Computed values

## monoclinic In₁₅PbS₁₆Te₈ [Cm, #8]
HSEsol results
calculated VBM–CBM gap: 1.49 eV

## cubic PdSnTe [P2₁3, #198]
DFT-r2SCAN results
magnetization M: 0.00 μB per atom

## triclinic Hf₁₁NiO₂₄ [P1̄, #2]
DFT-r2SCAN results
heat of formation: -3.51 eV atom⁻¹

## Cu2O [I41/amd], (001) surface, slab: large
DFT-r2SCAN results
ΔE_H* (r2SCAN): 0.59 eV

## (001)-oriented tetragonal Ba₂O surface [P4/nmm, #129]
r2SCAN+rVV10 results
γ_surf: 0.24 J m⁻²

## (011̄8)-oriented rhombohedral Cu₄S₃ surface [R3̄m, #166]
DFT-PBEsol results
workfunction: 5.39 eV

## orthorhombic BaGaLuO₄ [Pnma, #62]
DD-r2SCANH with spin-orbit coupling results
bandgap difference (lowest direct − fundamental, DD-r2SCANH): 0.00 eV

## (303̄2)-oriented trigonal In₂O₆W surface [P321, #150]
DFT-r2SCAN results
γ_surf: 1.11 J m⁻²

## orthorhombic AsBaHfScSe₃ [Pnma, #62]
DFT-r2SCAN results
D_calc: 6.18 g/cm^3
signed distance to the hull of all other phases (positive above): 51 meV/atom
cohesive energy (E_coh): 5.06 eV atom⁻¹

## kesterite-type CuInS₄Zn₂
DFT-r2SCAN results
D_calc: 4.46 g/cm^3
signed distance to the hull of all other phases (positive above): 4 meV/atom
cohesive energy (E_coh): 3.43 eV atom⁻¹

## LaPaO4 [R-3m]
DFT-PBEsol results
volume per atom: 13.8 Å3/atom

## monoclinic Mo₂O₁₅W₃ [P2₁/m, #11]
r2SCAN+rVV10 results
volume per atom: 12.3 Å3/atom

## cubic DyO₄Pa [Fd3̄m, #227]
DFT-r2SCAN results
remark: 4f moments left out
magnetization M: 0.00 μB per atom

## tetragonal GeMgP₂ [I4̄2d, #122]
HSE06+D3 results
calculated smallest direct band-gap energy E_g,dir: 2.00 eV
calculated E_g (with SOC): 1.99 eV
D_calc: 3.11 g/cm^3
signed distance to the hull of all other phases (positive above): 27 meV/atom
expt.: GeMgP2 (sphalerite, F-43m): band gap = 2.0 eV, density = 2.92 g/cm³ (298 K, X-ray)

## (110)-oriented tetragonal HoO₆OsSr₂ surface [I4/m, #87]
DFT-r2SCAN results
γ_surf: 1.26 J m⁻²

## Cd4Te3S [I-42m]
DFT-r2SCAN results
heat of formation: -0.61 eV atom⁻¹

## rhombohedral BiISr₂ [R3̄m, #166]
DFT-HSE06 results
calculated VBM–CBM gap: 1.56 eV

## orthorhombic O₄TiV [Pmma, #51]
r2SCAN+rVV10 results
remark: the magnetic order is undecided
largest atomic magnetic moment: 0.84 Bohr magnetons
magnetization: 0.18 T
E(lowest non-FM order) − E(FM): 0.0 meV per magnetic atom

## orthorhombic HfO₁₀Sn₄ [Pmma, #51]
DFT-r2SCAN results
heat of formation: -2.25 eV atom⁻¹

## Zr15Co13Bi15 [I-4m2]
DFT-r2SCAN results
D_calc: 9.95 g/cm^3
signed distance to the hull of all other phases (positive above): 26 meV/atom
cohesive energy (E_coh): 4.61 eV atom⁻¹
total density of states (TDOS) at E_F: 0.05 per eV per atom

## double perovskite MgO₆Sr₂Te [I4/m, #87], ion: Fe3+, site: Mg
a hybrid's calculation of iron's light (HSE06 ΔSCF on r2SCAN+U's structure) results
emission energy E_em of trivalent iron: 1.37 eV

## triclinic GdNaPb₁₄Te₂₄ [P1, #1]
r2SCAN+rVV10 results
remark: the magnetic order is undecided
largest atomic magnetic moment: 7.04 Bohr magnetons
magnetization: 0.06 T
E(lowest non-FM order) − E(FM): -2 meV per magnetic atom

## H-LaBO3 [P21/m], (111) surface
DFT-r2SCAN results
γ_surf: 0.86 J m⁻²

## TiV4MnRu2 [P4/mmm], (102) surface
DFT-r2SCAN results
γ_surf: 2.81 J m⁻²

## PtTe16S7O56 [Pm]
r2SCAN+rVV10 results
volume per atom: 14.3 Å3/atom

## monoclinic HfO₄Pb [P2/c, #13]
DFT-HSE06 results
calculated VBM–CBM gap: 3.12 eV

## trigonal BaS₄Se₃ [P3, #143]
r2SCAN+rVV10 results
modulus of elasticity in shear: 10 GPa
elastic modulus: 25 GPa

## orthorhombic AgNiO₂ [Pmmn, #59]
DFT-r2SCAN results
volume per atom: 10.8 Å3/atom
expt.: AgNiO2 (R-3m): volume = 11.45 Å³/atom (diffraction)

## (001)-oriented tetragonal BNO₃PtSr₄ surface [P4/nmm, #129]
DFT (LDA) results
γ_surf: 0.71 J m⁻²

## (001)-oriented tetragonal AlMoSi surface [I4mm, #107]
DFT-r2SCAN results
γ_surf: 1.52 J m⁻²

## (0001)-oriented hexagonal CuGeLi₂ surface [P6₃/mmc, #194], slab: large
RPBE results
RPBE ΔE_ads(*H): 0.01 eV
CO adsorption energy (RPBE): -0.29 eV
RPBE-calculated ΔE_ads(H) − ΔE_ads(CO): 0.31 eV

## cubic CaH₄MgNi [P2₁3, #198]
DFT-r2SCAN results
D_calc: 2.81 g/cm^3
signed distance to the hull of all other phases (positive above): -26 meV/atom
cohesive energy (E_coh): 3.02 eV atom⁻¹